Compound & Symmetry & Theory & Remark & Result & experiment \\
\hline
germanium telluride (GeTe) & Pm$\bar{3}$m & DFT-r2SCAN & - & volume per atom 24.6 A^3/atom & GeTe (Fm-3m): volume 27.16 Å³/atom (diffraction) \\
InGeTe$_{2}$ & P4/mmm & DFT-r2SCAN & - & calculated E$_{g}$ 0.00 eV & - \\
VSnPtTe6 & Cm & DFT (LDA) & doubtful: it includes the strain energy of another functional's geometry & enthalpy of formation -0.16 eV atom⁻¹ & - \\
lanthanum vanadite (LaVO$_{3}$) & C2/m & DFT-HSE06 & - & calculated E$_{g}$ 2.12 eV & LaVO3 (perovskite, Pnma): optical gap 1.0 eV (approximate value) \\